Computed values

Si2CSn [Fmm2, no. 42] by r2SCAN → lowest optical phonon frequency at Γ (imaginary shown as negative) 141.1 1/cm
Ba2SrS3 [P-3m1] by r2SCAN → me* 0.44 m₀
B6AsP3Sb2 [P1, no. 1] by PET-OMat-S (machine-learned potential) → ΔEf -0.02 eV atom⁻¹
PbSe2 [I4/mcm, no. 140] by TPSS → V/N 27.1 Å³ per atom
ordered CdGe0.5Sn1.5Se3 [C2/m, no. 12] by r2SCAN (remark: doubtful: the cell and its end members may not have kept one structure) → ΔE_mix vs. P4/mmm CdSnSe2 and P4/mmm GeSnSe2 5.843 meV atom⁻¹
CoBa2Si [R3m, no. 160] by HSE06 → density of states N(E) averaged over approximately EF ± 0.2 eV 0.881 states/eV per atom, mean carrier speed at the Fermi energy 2.599 10⁵ m/s
AlAgSc2 [P4/mmm, no. 123] by PBEsol (remark: without LO-TO splitting) → highest optical phonon frequency at Γ 280 1/cm
Cu3Ba [R-3m, no. 166], constrained to the BaPt3 lattice by HSE06 → density of states N(E) averaged over approximately EF ± 0.2 eV 0.341 states/eV per atom
Ga2CuAgO4 [P-6m2, no. 187], biaxial ε∥ = -3.6%, (0001) plane by r2SCAN (remark: without LO-TO splitting) → highest optical phonon frequency at Γ 759 1/cm
EuGe2-type BaSi2 by PBEsol → elastic constant C13 34.34 GPa, elastic constant C33 79.48 GPa, elastic constant C44 53.79 GPa, polycrystalline Poisson's ratio ν (Hill average) 0.220, polycrystalline P-wave velocity 5.030 km/s, transverse wave speed cT in a polycrystalline solid 3.013 km/s [experimental value: BaSi2 (Pnma): longitudinal speed of sound = 4.1 km/s (measured sound velocity)]
WTiSi2C4 [P3m1] by MACE-MPA-0 (machine-learned potential) (remark: doubtful: the cell is unstable against strain in DFT) → G_Hill 71.09 GPa, isotropic Young's modulus in the Voigt–Reuss–Hill (VRH) scheme 187.6 GPa, elastic constant C11 298.8 GPa, elastic constant C12 112.8 GPa, elastic constant C13 106.4 GPa, elastic constant C33 309.0 GPa
n = 3 Ruddlesden-Popper Pb3Ba4O10 by PBEsol → bulk elastic modulus 106 GPa
Cs5H3F2 [C2/m, no. 12], biaxial ε∥ = +1.2%, (001) plane by r2SCAN → d_max from Cs to its first coordination shell 3.175 Å, strain along the (001) plane normal -0.836 %
In4AuCu [P4/mmm, no. 123] by HSE06 (remark: doubtful: it includes the strain energy of another functional's geometry) → ΔEf -0.16 eV atom⁻¹
Al4Cr [Im-3m, no. 229] by PBEsol → bulk elastic modulus 94 GPa
Mn2SrP2 [P-3m1, no. 164] by HSE06 (remark: doubtful: it relaxed to a cell whose proportions differ from the given one's by over 8%) → magnetic moment 2.00 μ_B/atom